DFT results

compound, space group, case, lab value, method, remark, result
ordered Hg0.25Zn0.75S0.5Se0.5, Amm2, -, -, PET-OMat-S (machine-learned potential), -, VRH shear modulus G 24.69 GPa; E_VRH 64.65 GPa
ordered Ga0.5Al0.5As0.5Sb0.5, P3m1, -, -, MACE-MPA-0 (machine-learned potential), without LO-TO splitting, highest optical phonon frequency at Γ 334 cm^-1
Cs2SiF6, Fm-3m, "neutral Cu interstitial (Cu_i), supercell size: 36 atoms", -, r²SCAN, -, M_tot per cell 1 μ_B; maximum spin magnetic moment on a single atom 0.342 μ_B
rock salt ScN(0 0 1) surface, -, slab thickness = 4.5 Å, -, revPBE, doubtful: it includes the strain energy of another functional's geometry, surface formation energy 1.02 J m-2
Zn2SrSb2(11-20) surface, P-3m1, slab thickness = 6.7 Å, -, AM05, -, ionization potential (IP) 3.53 eV
Zn2MnCa, P4/nmm, -, -, GGA-PBEsol, -, formation energy per atom 0.18 eV atom⁻¹
Ni7RuSi4, C2/m, -, -, PET-OMat-S (machine-learned potential), -, formation energy per atom -0.50 eV atom⁻¹
AuScGe(1 0 0) surface, P4/nmm, slab thickness = 4.8 Å, -, GGA-PBEsol, doubtful: it includes the strain energy of another functional's geometry, surface formation energy 0.87 J m-2
ordered Ga0.2Al0.8P(1 0 0) surface, I-4m2, slab thickness = 7.8 Å, -, HSE, -, conduction band minimum below the vacuum level 4.04 eV
rock salt NaBr, -, -, "volume = 26.65 Å³/atom (305 K, diffraction)", GGA-PBEsol, -, V/N 25.9 Å³/atom
SnTiSi2O8, Pm, -, -, HSE, -, calculated band gap 3.16 eV
ordered WGe0.75Si1.25, Amm2, "neutral W vacancy defect (Vac_W) (next to 6 Ge and 4 Si), 24 atoms per supercell, pure elements as reference", -, DFT-LDA, doubtful: it includes the strain energy of another functional's geometry, ΔE_f 2.68 eV
WSeS, P-6m2, "Sb substituting for S (site 1 of 2), 1 in 12", -, PBE+D3(BJ), doubtful, M_tot per cell 0.185 μ_B; maximum spin magnetic moment on a single atom 0.029 μ_B
GeSiO4, I41md, "(110) surface, 6.5 Å film", -, SCAN, -, ionization potential (IP) 8.93 eV
ordered Hf0.5Zr0.5C(1 0 0) surface, P4/nmm, slab thickness = 6.6 Å, -, GGA-PBE, doubtful: it includes the strain energy of another functional's geometry, surface formation energy 3.36 J m-2
ordered Ba0.5Ca0.5WO4, I-4, -, -, HSEsol, -, calculated width of the largest electronic gap close to E_F 5.808 eV; calculated energy gap between occupied and unoccupied states 5.808 eV